Simulation summary

PBE gives BaMnS3 [P63/mmc, no. 194] (spins ferromagnetic) a net spin moment of 0.6 μB per atom.
MACE-MPA-0 (machine-learned potential) gives VNi2AlO6 [R3] a mean atomic volume of 10 Å³ per atom.
SevenNet-l3i5 (machine-learned potential) predicts that GaNbO6Sr2 [P4/mmm, no. 123] has a mean atomic volume of 13 Å³ per atom.
optB88-vdW gives LiH2N [P42/ncm] a formation enthalpy of -0.6 eV atom⁻¹. Experiment gives LiH2N (I-4) a formation enthalpy of -43.5 kcal/mol (298 K).
PBEsol gives Ru [Fm-3m, no. 225] a mean atomic volume of 13 Å³ per atom. When Ru (P63/mmc) is measured, the volume is 13.57 Å³/atom (diffraction).
PET-MAD-S 1.6 (machine-learned potential) gives B4WZr [P-6m2, no. 187] a mean atomic volume of 10 Å³ per atom.
rigid-ion Morse (force field) gives hexagonal Gd2O3 [P-3m1] a mean atomic volume of 15 Å³ per atom. Experiment gives Gd2O3 (Ia-3) a volume of 15.70 Å³/atom (diffraction).
LDA gives Hf3LaLiO9Sr [P3m1, no. 156] a theoretical band-gap energy of 3.4 eV.
PET-OMAD-S (machine-learned potential) predicts that ordered Hf0.5Zr0.5O2 [Pc, no. 7] (at 8 GPa) has a mean atomic volume of 11 Å³ per atom.
PET-OMat-S (machine-learned potential) gives BaSrCr2O6 [Fm-3m] (+1% biaxial strain in the (001) plane) a mean atomic volume of 12 Å³ per atom.
LDA gives STaTe3W [P3m1, no. 156] an electronic density of states near the Fermi level (within about 0.2 eV) of 0.699 states/eV per atom.
PBEsol predicts that CNi8O [P4/mmm, no. 123] (+3% uniaxial strain along [001], other dimensions held) has an electronic density of states near the Fermi level (within about 0.2 eV) of 1.387 states/eV per atom, a spin polarization ratio near the Fermi energy of -46.37 %, a largest atomic spin magnetic moment of 0.672 μ_B, an E_strain of 9.889 meV/atom and a σ_uniaxial (tensile > 0) of 9.703 GPa.
PBEsol gives Zn6Te5Se [P31m] a formation enthalpy of -0.4 eV atom⁻¹.
PBE+D3(BJ) gives S2Zr [Fm-3m, no. 225] a mean atomic volume of 20 Å³ per atom.
PBE predicts that AgAu [Pm-3m, no. 221] (remark: doubtful) has an average vF of 11.33 10⁵ m/s and an E − E(CuPt-type) of 31.17 meV/atom.
PBEsol predicts that WMo3C4 [P63/mmc] (+2.4% biaxial strain in the (0001) plane, other dimensions held) has a theoretical band-gap energy of 0.0 eV.